First-principles data

* ZrTi₃CrN₅ (#107), -2.4% (001) biaxial strain, out-of-plane dimension fixed: DFT-PBEsol mean nearest-neighbour distance 2.047 Å, shortest Ti nearest-neighbour distance 1.988 Å, longest center-to-vertex distance in the Ti coordination polyhedron 2.246 Å
* BiSbS3, sheet, +1.6% biaxial strain in its plane: DFT-PBE calculated energy band gap 0.71 eV
* MgLu2Ga (Fm-3m): r2SCAN+rVV10 compression modulus 59 GPa
* ordered Ta₀.₅Nb₀.₅WO₄ (#35), (010) in-plane biaxial strain of -1%: DFT-PBEsol DOS within ~0.4 eV of E_F 0.365 states/eV per atom, energy relative to the unstrained structure 4.971 meV atom⁻¹, average in-plane stress (tensile positive) -6.886 GPa
* Rb2Sn2Cl3I3 (Pmmm), at 1 GPa: DFT-PBE longest center-to-vertex distance in the Rb coordination polyhedron 4.912 Å, volume strain ε_V -4.793 %
* Ge₂Si (#44): DFT-PBEsol V/N 21.7 Å³ per atom
* vacancy-ordered double perovskite Cs₂TeCl₆, +2% (001) biaxial strain, out-of-plane dimension fixed: DFT-r2SCAN mean nearest-neighbour distance 2.831 Å, shortest Cs nearest-neighbour distance 3.779 Å, longest center-to-vertex distance in the Cs coordination polyhedron 3.814 Å
* 3R-WS2 (R3m): DFT (LDA) Voigt–Reuss–Hill shear modulus 51.95 GPa, isotropic Young's modulus in the Voigt–Reuss–Hill (VRH) scheme 124.9 GPa, elastic tensor component C11 270.8 GPa, elastic tensor component C12 63.68 GPa, elastic tensor component C13 19.91 GPa [experiment: WS2 (P63/mmc): Young's modulus 302.4 GPa (monolayer)]
* ordered Zr₀.₅Ti₀.₅O₂ (#115): PBE+D2 calculated minimum direct band gap 2.418 eV [experiment: Zr0.5Ti0.5O2 (alloy, Pbcn): band gap 3.65 eV (diffuse reflectance at room temperature)]
* ordered Si₀.₅Sn₀.₅ (#166): DFT-PBE calculated energy band gap 0.37 eV
* Zn2SSe (Pmn21), -0.8% biaxial strain in the (010) plane: DFT-PBEsol calculated minimum direct band gap 1.544 eV
* ordered Na₀.₅Li₀.₅TaO₂ (#164): GW (G0W0@PBE) calculated minimum direct band gap 2.425 eV